WVN2 in P3m1 by PET-OMat-S (machine-learned potential) -> Voigt–Reuss–Hill shear modulus 233.3 GPa, E_VRH 573.2 GPa, second-order elastic constant C11 638.0 GPa, second-order elastic constant C12 214.4 GPa, second-order elastic constant C13 171.2 GPa, second-order elastic constant C33 781.9 GPa
rutile nickel fluoride by PBEsol -> Voigt–Reuss–Hill shear modulus 39.97 GPa, E_VRH 108.5 GPa, maximum atom-resolved spin moment 1.614 μB, Poisson's ratio (Hill) 0.358, polycrystalline longitudinal sound velocity 6.062 km s⁻¹ [measured: shear modulus 45.9 GPa (rutile, 300 K, Hill average from single-crystal elastic constants, ultrasonic pulse), ordered moment 2 μB (tetragonal, for Ni, 23 K), Poisson's ratio 0.331 (rutile, 300 K, Hill average from single-crystal elastic constants, ultrasonic pulse), longitudinal speed of sound 6.147 km/s (rutile, 300 K, isotropic Hill average from single-crystal elastic constants, ultrasonic pulse)]
ZrSnPt2S8 in C2/m by PET-OMat-S (machine-learned potential) -> Voigt–Reuss–Hill shear modulus 23.46 GPa, E_VRH 58.54 GPa, Poisson's ratio (Hill) 0.247, polycrystalline longitudinal sound velocity 3.625 km s⁻¹, isotropic aggregate V_S 2.100 km s⁻¹, Debye characteristic temperature from elastic data 246.6 K
silver in Fm-3m by CHGNet 0.3.0 (machine-learned potential) -> Voigt–Reuss–Hill shear modulus 16.85 GPa, E_VRH 46.97 GPa, second-order elastic constant C11 87.57 GPa, second-order elastic constant C12 66.98 GPa, second-order elastic constant C44 23.43 GPa, Poisson's ratio (Hill) 0.394 [measured: shear modulus 30.3 GPa (fcc), Young's modulus 80 GPa (fcc, 293 K), C11 124 GPa (fcc, 298 K), C12 93 GPa (single crystal, 300 K), C44 45.4 GPa (cubic, 298 K), Poisson's ratio 0.367 (isotropic)]
zinc-blende GaSb in F-43m by PBEsol -> Voigt–Reuss–Hill shear modulus 30.36 GPa, E_VRH 75.90 GPa, second-order elastic constant C11 79.67 GPa, second-order elastic constant C12 36.06 GPa, second-order elastic constant C44 37.90 GPa, Poisson's ratio (Hill) 0.250 [measured: shear modulus 34.2 GPa (isotropic average of measured elastic constants), Young's modulus 88 GPa (zincblende, isotropic polycrystal average), C11 88.4 GPa (at 298 K, from ultrasonic wave velocities), C12 40.3 GPa (at 298 K, from ultrasonic wave velocities), C44 43.24 GPa (single crystal, 293 K, ultrasonic), Poisson's ratio 0.3 (sphalerite)]
PdPtBr4 in Pc by PBEsol -> Voigt–Reuss–Hill shear modulus 6.88 GPa, E_VRH 17.03 GPa, Poisson's ratio (Hill) 0.238, polycrystalline longitudinal sound velocity 1.768 km s⁻¹, isotropic aggregate V_S 1.036 km s⁻¹
RbNiP3O9 in R3 by MACE-MPA-0 (machine-learned potential) -> Voigt–Reuss–Hill shear modulus 29.58 GPa, E_VRH 70.43 GPa, second-order elastic constant C11 78.63 GPa, second-order elastic constant C12 33.13 GPa, second-order elastic constant C13 10.91 GPa, second-order elastic constant C33 76.86 GPa
Hg5S4Te in I-4m2 by PET-MAD-S 1.6 (machine-learned potential) -> Voigt–Reuss–Hill shear modulus 13.07 GPa, E_VRH 36.10 GPa, second-order elastic constant C11 75.93 GPa, second-order elastic constant C12 31.27 GPa, second-order elastic constant C13 45.75 GPa, second-order elastic constant C33 57.28 GPa
Ag3NbO4 in C2/c by MACE-MPA-0 (machine-learned potential) -> Voigt–Reuss–Hill shear modulus 9.52 GPa, E_VRH 26.26 GPa, Poisson's ratio (Hill) 0.380, polycrystalline longitudinal sound velocity 2.866 km s⁻¹, isotropic aggregate V_S 1.263 km s⁻¹, Debye characteristic temperature from elastic data 166.0 K
ilmenite-type MnNiO3 in R-3 by SevenNet-0 (machine-learned potential) -> Voigt–Reuss–Hill shear modulus 61.40 GPa, E_VRH 161.6 GPa, second-order elastic constant C11 234.1 GPa, second-order elastic constant C12 114.4 GPa, second-order elastic constant C13 101.1 GPa, second-order elastic constant C33 218.6 GPa
PtNi3Pb2Si2 in Pm by SevenNet-l3i5 (machine-learned potential) -> Voigt–Reuss–Hill shear modulus 25.90 GPa, E_VRH 70.52 GPa
SnSi3 in Cmcm by LDA -> Voigt–Reuss–Hill shear modulus 52.34 GPa, E_VRH 128.8 GPa, Poisson's ratio (Hill) 0.231, empirical Vickers hardness estimate 7.904 GPa, polycrystalline longitudinal sound velocity 6.323 km s⁻¹
V2WTiO8 in Pm by SevenNet-l3i5 (machine-learned potential) -> Voigt–Reuss–Hill shear modulus 61.98 GPa, E_VRH 167.5 GPa, Poisson's ratio (Hill) 0.351, polycrystalline longitudinal sound velocity 6.842 km s⁻¹, isotropic aggregate V_S 3.274 km s⁻¹, Debye characteristic temperature from elastic data 492.2 K
Pd2PSb2Br in P21 by PET-OMat-S (machine-learned potential) -> Voigt–Reuss–Hill shear modulus 24.09 GPa, E_VRH 65.77 GPa, Poisson's ratio (Hill) 0.365, polycrystalline longitudinal sound velocity 3.959 km s⁻¹, isotropic aggregate V_S 1.824 km s⁻¹, Debye characteristic temperature from elastic data 219.4 K
diamond cubic silicon by PET-OMat-S (machine-learned potential) -> Voigt–Reuss–Hill shear modulus 59.82 GPa, E_VRH 145.8 GPa, ΔE relative to C2/m -71.63 meV per atom, Poisson's ratio (Hill) 0.218, empirical Vickers hardness estimate 9.032 GPa, polycrystalline longitudinal sound velocity 8.528 km s⁻¹ [measured: shear modulus 66.2 GPa, Young's modulus 162 GPa, Poisson's ratio 0.28 (diamond cubic, 300 K, (100) orientation), Knoop hardness 1150 kgf/mm² (diamond, 300 K), longitudinal speed of sound 9.04 km/s]
tungsten triselenide in Pm-3m by PET-MAD-S 1.6 (machine-learned potential) -> Voigt–Reuss–Hill shear modulus 22.73 GPa, E_VRH 62.26 GPa, second-order elastic constant C11 176.4 GPa, second-order elastic constant C12 31.25 GPa, second-order elastic constant C44 7.61 GPa, Poisson's ratio (Hill) 0.370
FeScO3 in R32 by PBEsol -> Voigt–Reuss–Hill shear modulus 76.20 GPa, E_VRH 201.4 GPa, maximum atom-resolved spin moment 3.453 μB [measured: FeScO3 (R3c): ordered moment 3.71 μB (for Fe, roughly, at 5 K)]
ScAlN2 in P4/mmm by PBE -> Voigt–Reuss–Hill shear modulus 170.1 GPa, E_VRH 402.8 GPa, second-order elastic constant C11 466.0 GPa, second-order elastic constant C12 52.00 GPa, second-order elastic constant C13 126.7 GPa
wurtzite InSb in P63mc, started as Cmc21 by vdW-DF-C09 (remark: doubtful) -> Voigt–Reuss–Hill shear modulus 16.94 GPa, E_VRH 44.78 GPa, second-order elastic constant C11 65.59 GPa, second-order elastic constant C12 35.82 GPa, second-order elastic constant C13 23.11 GPa, second-order elastic constant C33 81.78 GPa [measured: InSb (F-43m): shear modulus 23 GPa (isotropic average); InSb (zincblende, F-43m): Young's modulus 61.9 GPa (isotropic polycrystal average)]
NbW2Ge3Si3 in I4mm by PET-OMat-S (machine-learned potential) -> Voigt–Reuss–Hill shear modulus 131.0 GPa, E_VRH 313.8 GPa, second-order elastic constant C11 290.8 GPa, second-order elastic constant C12 130.0 GPa, second-order elastic constant C13 81.59 GPa, second-order elastic constant C33 391.4 GPa
rock-salt cesium fluoride in Fm-3m by r2SCAN -> Voigt–Reuss–Hill shear modulus 10.50 GPa, E_VRH 27.74 GPa, second-order elastic constant C11 51.77 GPa, second-order elastic constant C12 12.87 GPa, Poisson's ratio (Hill) 0.321 [measured: shear modulus 9.61 GPa (NaCl structure, polycrystal, 298 K, Voigt-Reuss-Hill average of single-crystal constants, from single-crystal elastic constants), Young's modulus 25.41 GPa (NaCl structure, polycrystal, 298 K, Voigt-Reuss-Hill average of single-crystal constants, from single-crystal elastic constants), C11 44.06 GPa (NaCl structure, single crystal, 298 K, adiabatic, ultrasonic), C12 15.4 GPa (rocksalt), Poisson's ratio 0.323 (NaCl structure, polycrystal, 298 K, Voigt-Reuss-Hill average of single-crystal constants, from single-crystal elastic constants)]
Ba2GaTaO6 in P4/mmm by MACE-MPA-0 (machine-learned potential) -> Voigt–Reuss–Hill shear modulus 85.43 GPa, E_VRH 213.2 GPa, second-order elastic constant C11 274.6 GPa, second-order elastic constant C12 92.59 GPa, second-order elastic constant C13 93.40 GPa, second-order elastic constant C33 181.8 GPa
wurtzite zinc oxide in P63mc by PBEsol -> Voigt–Reuss–Hill shear modulus 40.72 GPa, E_VRH 111.7 GPa, second-order elastic constant C11 204.4 GPa, second-order elastic constant C12 124.1 GPa, second-order elastic constant C13 110.2 GPa [measured: shear modulus 45 GPa (hexagonal, 293 K, polycrystal average from single-crystal data), Young's modulus 125 GPa (polycrystal, 298 K), C11 207 GPa (hexagonal, single crystal, 293 K, ultrasonic), C12 121.1 GPa (single crystal), C13 106.1 GPa (300 K)]
GaAlWO6 in P-421m by SevenNet-0+D3(BJ) (machine-learned potential) -> Voigt–Reuss–Hill shear modulus 95.33 GPa, E_VRH 247.7 GPa, second-order elastic constant C11 274.5 GPa, second-order elastic constant C12 173.7 GPa, second-order elastic constant C13 145.4 GPa, second-order elastic constant C33 381.3 GPa
Hg4S3Se in P3m1 by SevenNet-l3i5 (machine-learned potential) -> Voigt–Reuss–Hill shear modulus 12.84 GPa, E_VRH 35.30 GPa, second-order elastic constant C11 64.79 GPa, second-order elastic constant C12 41.14 GPa, second-order elastic constant C13 33.94 GPa, second-order elastic constant C33 73.51 GPa
Al2PAs in R3m by PET-OMat-S+D3(BJ) (machine-learned potential) -> Voigt–Reuss–Hill shear modulus 42.62 GPa, E_VRH 108.8 GPa, second-order elastic constant C11 146.4 GPa, second-order elastic constant C12 53.14 GPa, second-order elastic constant C13 43.65 GPa, second-order elastic constant C33 155.8 GPa
Janus SnSSe in P3m1 by PBE+D3(BJ) -> Voigt–Reuss–Hill shear modulus 21.23 GPa, E_VRH 52.98 GPa, second-order elastic constant C11 113.1 GPa, second-order elastic constant C12 30.72 GPa, second-order elastic constant C13 15.54 GPa
RuCoNiSi6 in P3m1 by PET-OMat-S (machine-learned potential) -> Voigt–Reuss–Hill shear modulus 39.76 GPa, E_VRH 109.7 GPa, second-order elastic constant C11 195.1 GPa, second-order elastic constant C12 117.6 GPa, second-order elastic constant C13 130.7 GPa, second-order elastic constant C33 221.5 GPa
InGa3Al2P6 in P-4m2 by GFN1-xTB (tight binding) -> Voigt–Reuss–Hill shear modulus 35.17 GPa, E_VRH 90.65 GPa, second-order elastic constant C11 122.2 GPa, second-order elastic constant C12 36.42 GPa, second-order elastic constant C13 55.68 GPa, second-order elastic constant C33 103.7 GPa
ZnHgSTe in P4/mmm by MACE-MPA-0 (machine-learned potential) -> Voigt–Reuss–Hill shear modulus 21.57 GPa, E_VRH 57.26 GPa, second-order elastic constant C11 73.04 GPa, second-order elastic constant C12 37.03 GPa, second-order elastic constant C13 44.00 GPa, second-order elastic constant C33 117.3 GPa
In6P2As3Sb in Cm by PET-OMAD-S (machine-learned potential) -> Voigt–Reuss–Hill shear modulus 24.85 GPa, E_VRH 64.63 GPa, Poisson's ratio (Hill) 0.300, empirical Vickers hardness estimate 3.753 GPa, polycrystalline longitudinal sound velocity 4.021 km s⁻¹, isotropic aggregate V_S 2.148 km s⁻¹
ZrWGeSi3 in Amm2 by PET-OMAD-S (machine-learned potential) -> Voigt–Reuss–Hill shear modulus 97.85 GPa, E_VRH 244.1 GPa, Poisson's ratio (Hill) 0.247, polycrystalline longitudinal sound velocity 6.052 km s⁻¹, isotropic aggregate V_S 3.507 km s⁻¹, Debye characteristic temperature from elastic data 469.6 K